DFT results

We ran GGA-PBE on a (11-20) slab of ordered In<sub>0.5</sub>Ga<sub>0.5</sub>As<sub>0.5</sub>Sb<sub>0.5</sub> (space group R3m) (6.6 Å thick film) and found that its VBM depth below vacuum is 4.78 eV.

We ran WC on a nanosheet of CdCl2-type cobalt chloride (2L) and found that its highest spin moment of any atom is 2.445 μ_B.

When a (10-10) slab of NiAs-type SnCu (space group P6<sub>3</sub>/mmc) (10.6 Å thick film) is calculated with LDA, the work function φ is 4.60 eV.

When Ge<sub>As</sub> in a sheet of TaAsBr (14.3% Ge-doped) is calculated with GGA-PBE, the density of electronic states g(E) within roughly 0.4 eV on either side of the Fermi level is 0.527 states/eV per atom.

We ran PBE0 on ordered In<sub>0.5</sub>Al<sub>0.5</sub>N (space group P3m1) and found that its calculated bandgap energy is 1.94 eV. When In0.5Al0.5N (alloy, wurtzite, P63mc) is measured, the optical gap is 2.56 eV (film, sputtered on sapphire, degenerate n-type 10^20-10^21 cm-3, Burstein-Moss shifted).

We ran PBE+D3(BJ) on N<sub>Se</sub> in ordered In<sub>0.5</sub>Ga<sub>0.5</sub>Se<sub>0.5</sub>Te<sub>0.5</sub> (space group R3m) (1 in every 7, with +1% equibiaxial strain parallel to (0001) in the ordered crystal's frame) and found that its lattice parameter a is 4.089 Å, its unit-cell parameter c is 24.09 Å, its avg. dopant–NN distance (3 neighbors) is 1.962 Å and its ΔV/V (per-atom volumes) is -2.464 %.

We ran r²SCAN+D3(BJ)-ATM on Ti<sub>2</sub>TaVO<sub>8</sub> (space group P1) (remark: doubtful: it includes the strain energy of another functional's geometry) and found that its mixing enthalpy with respect to Pc TiVO<sub>4</sub> and Pc TiTaO<sub>4</sub> is -75.08 meV per atom.

We ran r²SCAN on a (11-20) slab of ThAg<sub>2</sub> (space group P6/mmm) (7.2 Å thick film) and found that its work function φ is 3.71 eV.

We ran GGA-PBE on a (001) slab of GaAl<sub>2</sub> (space group Immm) (8.7 Å thick film) and found that its specific surface energy is 0.91 J/m^2.

When the (11-20) surface of Mg2SSe (space group P3m1) (10.3 Å film) is calculated with HSE, the calculated smallest valence-to-conduction band gap at the same k-point is 3.898 eV.

We ran SevenNet-l3i5 (machine-learned potential) on a neutral Ir vacancy in hcp Ir (space group P63/mmc) (36-atom cell, from the pure elements) and found that its formation enthalpy is 1.07 eV. In the lab, Ir (Fm-3m) shows a vacancy formation energy of 1.97 eV.

We ran AM05 on Pt<sub>2</sub>BiSn (space group P-6m2) and found that its density of electronic states g(E) within roughly 0.4 eV on either side of the Fermi level is 0.413 states/eV per atom.

We ran HSE on a sheet of Ga8TeSe3S4 (remark: doubtful: it includes the strain energy of another functional's geometry) and found that its mixing enthalpy ΔH<sub>mix</sub> with respect to Ga<sub>2</sub>SeS and Ga<sub>2</sub>TeS in the same 2D structure is -0.636 meV per atom.

We ran GGA-PBE on a (11-20) slab of wurtzite cadmium telluride (9.2 Å thick film) and found that its electron affinity is 3.64 eV. As measured, CdTe (cubic, F-43m) has an electron affinity of 4.28 eV.

We ran GGA-PBEsol on a nanosheet of ordered Zr<sub>0.5</sub>Ti<sub>0.5</sub>Se<sub>2</sub> and found that its lattice parameter a is 3.605 Å, its b-axis length is 6.256 Å and its thickness d from the bottommost to the topmost atom is 3.182 Å.

When a nanosheet of B<sub>6</sub>C<sub>3</sub>Se<sub>2</sub>S is calculated with GGA-PBEsol (remark: doubtful: the cell and its end members may not have kept one structure), the mixing enthalpy ΔH<sub>mix</sub> with respect to B<sub>2</sub>CSe and B<sub>2</sub>CS in the same 2D structure is -11.03 meV per atom.

We ran GGA-PBEsol on Sn substituting for Hf in HfZrTiN3 (space group P3m1) (1 in 4) and found that its density of electronic states g(E) within roughly 0.4 eV on either side of the Fermi level is 0.356 states/eV per atom.

When ordered Zr<sub>0.5</sub>Ti<sub>0.5</sub>S<sub>2</sub> (space group Pc) is calculated with PET-MAD-S 1.6 (machine-learned potential), the E<sub>f</sub> is -1.51 eV atom⁻¹.

We ran GGA-PBEsol on Se<sub>Pb</sub><sup>0</sup> (next to 3 Se and 3 Te) in Pb<sub>2</sub>MgSeTe<sub>2</sub> (space group P3m1) (supercell size: 24 atoms) and found that its average outward breathing displacement of the defect's nearest neighbours is 0.124 Å and its largest displacement of a host atom is 0.318 Å.

When a (101) slab of tetragonal copper(I) tetraiodomercurate(II) (16.7 Å thick film) is calculated with HSE, the calculated smallest valence-to-conduction band gap at the same k-point is 1.916 eV. In experiments on Cu2HgI4 (I-42m), the band gap is 1.96 eV (film, optical measurement).

We ran revPBE on ordered AlP<sub>0.125</sub>As<sub>0.875</sub> (space group Cm) and found that its E<sub>f</sub> is -0.51 eV atom⁻¹.

When a (11-20) slab of ordered Ge<sub>0.25</sub>Si<sub>0.75</sub> (space group R3m) (5.8 Å slab, dangling bonds saturated with H) is calculated with HSE06@PBE, the electron affinity is 3.03 eV.

When CaCdGeP<sub>2</sub> (space group P6<sub>3</sub>mc) is calculated with B3LYP, the calculated widest band gap in the vicinity of the Fermi level is 1.014 eV and the calculated energy gap between occupied and unoccupied states is 1.014 eV.

When Al<sub>5</sub>InN<sub>6</sub> (space group P2/m) is calculated with GGA-PBEsol, the lattice parameter a is 5.111 Å, the b-axis length is 2.939 Å and the unit-cell parameter c is 7.228 Å.

We ran GGA-PBEsol on the (100) surface of Sc3Al2N5 (space group C2/m) (8.8 Å film) and found that its specific surface energy is 3.07 J/m^2.

When V<sub>Si</sub><sup>0</sup> (site 2 of 4) in TaSiC<sub>2</sub> (space group P3m1) (48-atom supercell, referenced to the pure elements) is calculated with PET-OMAD-S (machine-learned potential), the formation enthalpy is 6.43 eV.

We ran r²SCAN on the (100) surface of PbSbS2Br (space group C2/m) (20.5 Å film) and found that its VBM depth below vacuum is 5.19 eV.

We ran MS2 on a (100) slab of rutile-type silica (4.2 Å thick film) and found that its calculated smallest valence-to-conduction band gap at the same k-point is 5.082 eV. As measured, bulk SiO2 (P42/mnm) has an optical gap of 8.75 eV (single crystal, 290 K, optical absorption threshold).

We ran LAK on V<sub>O</sub><sup>0</sup> in magnesium oxide (MgO) (supercell size: 54 atoms, chemical potential limit: Mg-rich) (remark: doubtful: it includes the strain energy of another functional's geometry) and found that its formation enthalpy is 1.35 eV.

We ran GGA-PBE on Na<sub>Li</sub><sup>0</sup> in ordered Na<sub>0.5</sub>Li<sub>0.5</sub>NbO<sub>3</sub> (space group R3) (40-atom supercell, referenced to the pure elements) (remark: doubtful: it includes the strain energy of another functional's geometry) and found that its formation enthalpy is 0.48 eV.

We ran PBEsol0 on Zn<sub>Cu</sub> in delafossite LaCuO<sub>2</sub> (space group R-3m) (25% Zn-doped) (remark: doubtful: the run may have ended in a false, metastable or unconverged electronic or spin state) and found that its calculated widest band gap in the vicinity of the Fermi level is 2.730 eV and its calculated energy gap between occupied and unoccupied states is 0.000 eV.

When O<sub>i</sub><sup>0</sup> in MgCu<sub>2</sub> (space group Fd-3m) (supercell size: 24 atoms) is calculated with r²SCAN, the largest displacement of a host atom is 0.205 Å.